DFT results

In experiments on GdFeO3 (Pnma), the highest zone-centre phonon is 640.5 cm⁻¹ (powder, 80 K, Raman). HSE06+D3 gives gadolinium orthoferrite perovskite (remark: without LO-TO splitting) a highest optical phonon frequency at Γ of 688 cm-1.